Computed values

r2SCAN meta-GGA run on F₆KNaTi (space group Pnma, no. 62) finished: calculated minimum vertical gap between the valence and conduction bands = 5.51 eV
r2SCAN+rVV10 run on Au2SnMoS6 (space group Imm2) finished: calculated minimum vertical gap between the valence and conduction bands = 0.42 eV
r2SCAN+U run on GaO₆Y₃ (space group Ia3̄, no. 206), non-spin-polarized finished: calculated minimum vertical gap between the valence and conduction bands = 2.48 eV [expt.: GaO6Y3 (Cmc21): band gap 5.49 eV (powder, UV-visible absorption)]
r2SCAN meta-GGA run on SrCuAsF7 (space group P-1) finished: calculated minimum vertical gap between the valence and conduction bands = 1.94 eV
HSE06 hybrid DFT run on LiNbO3-type zinc metagermanate finished: calculated minimum vertical gap between the valence and conduction bands = 3.68 eV
HSE06 hybrid DFT run on GaO₄Os (space group Cmmm, no. 65) finished: calculated minimum vertical gap between the valence and conduction bands = 1.07 eV
r2SCAN meta-GGA run on Nb₂O₉V₄ (space group P3̄c1, no. 165) finished: calculated minimum vertical gap between the valence and conduction bands = 0.57 eV
HSE06 hybrid DFT run on In₂O₈RuSb (space group P2/c, no. 13) finished: calculated minimum vertical gap between the valence and conduction bands = 2.46 eV
r2SCAN meta-GGA run on B2O3 (space group R-3c) finished: calculated minimum vertical gap between the valence and conduction bands = 5.99 eV
r2SCAN+rVV10 run on Sn₃O₄ (tritin tetroxide) (space group P2₁/c, no. 14) finished: calculated minimum vertical gap between the valence and conduction bands = 2.37 eV
r2SCAN meta-GGA run on CaGa₂P₂ (space group P6₃/mmc, no. 194) finished: calculated minimum vertical gap between the valence and conduction bands = 1.30 eV
HSE06 hybrid DFT run on O₅RuV₂ (space group P1̄, no. 2) finished: calculated minimum vertical gap between the valence and conduction bands = 1.19 eV, ρ = 5.88 g/cm^3
HSE06 hybrid DFT run on CrGeTe3 (space group Fdd2) finished: calculated minimum vertical gap between the valence and conduction bands = 0.53 eV
HSE06 hybrid DFT run on CoLi₂O₁₂P₄ (space group Pnma, no. 62) finished: calculated minimum vertical gap between the valence and conduction bands = 5.02 eV, ρ = 2.90 g/cm^3, decomposition energy (negative if stable) = 12 meV per atom
r2SCAN+rVV10 run on La2SiOSe4 (space group P21), no spin finished: calculated minimum vertical gap between the valence and conduction bands = 1.52 eV
HSE06 hybrid DFT run on SiS₂ (silicon disulfide) (space group R3̄m, no. 166) finished: calculated minimum vertical gap between the valence and conduction bands = 2.58 eV
HSE06 hybrid DFT run on K3SnOF5 (space group P21) finished: calculated minimum vertical gap between the valence and conduction bands = 4.85 eV, calculated E_g (with SOC) = 4.85 eV
HSE06 hybrid DFT run on BeMgTe₂ (space group I4̄2d, no. 122) finished: calculated minimum vertical gap between the valence and conduction bands = 2.86 eV, calculated E_g (with SOC) = 2.58 eV, ρ = 4.35 g/cm^3, decomposition energy (negative if stable) = 39 meV per atom
r2SCAN+U run on F₃Fe₂N (space group P2₁/c, no. 14) finished: calculated minimum vertical gap between the valence and conduction bands = 1.92 eV
r2SCAN+rVV10 run on In₂SiTe₅ (space group Cc, no. 9) finished: calculated minimum vertical gap between the valence and conduction bands = 0.91 eV
HSE06 hybrid DFT run on ScPS₄ (scandium thiophosphate) (space group C2/c, no. 15) finished: calculated minimum vertical gap between the valence and conduction bands = 3.06 eV
HSE06 hybrid DFT run on BK₃Se₃ (space group P2₁/m, no. 11) finished: calculated minimum vertical gap between the valence and conduction bands = 3.21 eV, calculated E_g (with SOC) = 3.08 eV
PBE0 run on ordered Rb₀.₅Li₀.₅Cl (space group Cmcm, no. 63) finished: calculated minimum vertical gap between the valence and conduction bands = 7.25 eV, ρ = 2.49 g/cm^3, decomposition energy (negative if stable) = 0 meV per atom
r2SCAN+U run on FeTiO3F (space group Cc) finished: calculated minimum vertical gap between the valence and conduction bands = 2.64 eV